DFT (PBEsol) gives Rh₂CoAgAl₄ in R3̄m a V/N of 13.4 Å³/atom.
PET-MAD-S 1.6 (machine-learned potential) gives InAlB₂P₄ in P3m1 a V/N of 16.9 Å³/atom.
SevenNet-0 (machine-learned potential) gives Ga₂NAs in R3m a V/N of 17.9 Å³/atom.
r2SCAN meta-GGA predicts that Au₂HgSiSe₄ in I4̄2m has a V/N of 25.5 Å³/atom.
HSE06 hybrid DFT predicts that Li₂PbSnS₂Se₂ in P4̄2m (P2 ordering, 67% unlike pairs) has a V/N of 23.9 Å³/atom.
rev-vdW-DF2 predicts that SnPt₂MoS₈ in P2/m has a V/N of 19.6 Å³/atom.
DFT-LDA predicts that CS₂ (carbon disulfide) in P4₂/mnm (pressure: 4.5 GPa) has a V/N of 18.1 Å³/atom.
r2SCAN meta-GGA gives AgCuZn₄ in C2/m (-3% equibiaxial strain in (100)) a V/N of 13.8 Å³/atom.
r2SCAN meta-GGA predicts that AgNiIn₂ in P3m1 has a V/N of 19.2 Å³/atom.
DFT (PBEsol) gives V₅Ru₃ in P4/mmm a V/N of 13.0 Å³/atom.
r2SCAN meta-GGA predicts that GaAlN2 in Pca21 has a V/N of 10.9 Å³/atom.
DFT (PBEsol) gives MoAu₄ in C2/m (+1% equibiaxial strain in (010)) a V/N of 16.7 Å³/atom.
Experiment gives NiNb2O6 (Pbcn) a volume of 11.09 Å³/atom (diffraction). DFT (PBEsol) predicts that NiNb₂O₆ (nickel niobate) in P4₂/mnm has a V/N of 11.1 Å³/atom.
r2SCAN meta-GGA gives Os₃Pd₄ in C2/m a V/N of 14.5 Å³/atom.
DFT (PBEsol) predicts that HfZr2Pd4As4 in Pm has a V/N of 17.7 Å³/atom.
PET-MAD-S 1.6 (machine-learned potential) predicts that AgCd₂AlSe₄ in Fmm2 has a V/N of 26.6 Å³/atom.